{"compound": "Ag6 N2 O6 S1 Se1", "space_group": "R3", "method": "PBE0+SOC", "V/N [Å³/atom]": 15}
{"compound": "delafossite YCuO2", "space_group": "R-3m", "method": "PBEsol", "V/N [Å³/atom]": 15}
{"compound": "sodium indium iodide (NaIn2I3)", "space_group": "Immm", "system": "ε_biax = -1.5% in the (010) plane", "method": "r²SCAN", "V/N [Å³/atom]": 39}
{"compound": "calcium cadmium zinc sulfide (CaCdZn2S4)", "space_group": "Amm2", "method": "PET-MAD-S 1.6 (machine-learned potential)", "V/N [Å³/atom]": 23}
{"compound": "BaCdOTe", "space_group": "P63mc", "method": "PET-OMAD-S+D3(BJ) (machine-learned potential)", "V/N [Å³/atom]": 26}
{"compound": "GaAlN2", "space_group": "R3m", "system": "+2.4% biaxial strain in the (0001) plane", "method": "PBEsol", "V/N [Å³/atom]": 11}
{"compound": "NbMn", "space_group": "Pm-3m", "method": "PBEsol", "V/N [Å³/atom]": 14}
{"compound": "intermetallic Li3CeBi2", "space_group": "P-3m1", "method": "HISS", "V/N [Å³/atom]": 24, "measured": "volume 23.63 Å³/atom (200 K, diffraction)"}
{"compound": "Se2 Te1", "space_group": "C2", "method": "optB86b-vdW", "remark": "doubtful: it relaxed to a cell whose proportions differ from the given one's by over 8%", "V/N [Å³/atom]": 27}
{"compound": "La6 P2 S3 Se1", "space_group": "C2", "method": "PBEsol", "V/N [Å³/atom]": 26}
{"compound": "Au4Pb4Bi3Sb", "space_group": "P-43m", "method": "HSE06", "V/N [Å³/atom]": 28}
{"compound": "IrSnTe", "space_group": "P21/c", "system": "-3% biaxial strain in the (001) plane", "method": "PBEsol", "V/N [Å³/atom]": 21}
{"compound": "L10 iron platinum", "system": "uniaxial strain ε = +2% along [100]", "method": "MEAM (force field)", "V/N [Å³/atom]": 13, "measured": "unstrained FePt (P4/mmm): volume 13.70 Å³/atom (diffraction)"}
{"compound": "rock-salt cadmium sulfide", "space_group": "Fm-3m", "system": "uniaxial strain ε = +3% along [001]", "method": "PET-OMAD-S (machine-learned potential)", "V/N [Å³/atom]": 20, "measured": "unstrained CdS (F-43m): volume 24.81 Å³/atom (diffraction)"}
{"compound": "zinc hafnium oxide (Zn2HfO4)", "space_group": "Cmmm", "method": "r²SCAN", "V/N [Å³/atom]": 12}
{"compound": "Mg2 Se1 Te1", "space_group": "I-42d", "system": "ε_biax = +2.4% in the (001) plane", "method": "MACE-MPA-0 (machine-learned potential)", "V/N [Å³/atom]": 31}
{"compound": "Al2 Ba1 Ga2 O8 Sr1", "space_group": "P-3", "system": "ε_biax = +0.5% in the (0001) plane", "method": "WC", "V/N [Å³/atom]": 14}
{"compound": "Ge1 S1 Se1 Sn1", "space_group": "Pmmn", "system": "pressurized to 1 GPa", "method": "LDA", "V/N [Å³/atom]": 22}
{"compound": "aluminum tetraoxycarbide", "space_group": "Cmc21", "system": "uniaxial strain ε = -1% along [010]", "method": "r²SCAN", "V/N [Å³/atom]": 12, "measured": "unstrained Al4CO4 (Cmc21): volume 12.46 Å³/atom (diffraction)"}
{"compound": "Ca1 Ga2 O7 P2", "space_group": "R32", "method": "OFR2", "V/N [Å³/atom]": 15}
{"compound": "CdMg2STe2", "space_group": "C222", "method": "PBEsol", "V/N [Å³/atom]": 26}
{"compound": "intermetallic Cu2PtAl3", "space_group": "Cmmm", "method": "TM", "V/N [Å³/atom]": 13}
{"compound": "barium strontium cadmium antimonide (BaSrCdSb2)", "space_group": "Cmc21", "method": "HISS", "V/N [Å³/atom]": 36}
{"compound": "intermetallic NbPt", "space_group": "P2/m", "method": "SCAN+rVV10", "V/N [Å³/atom]": 16}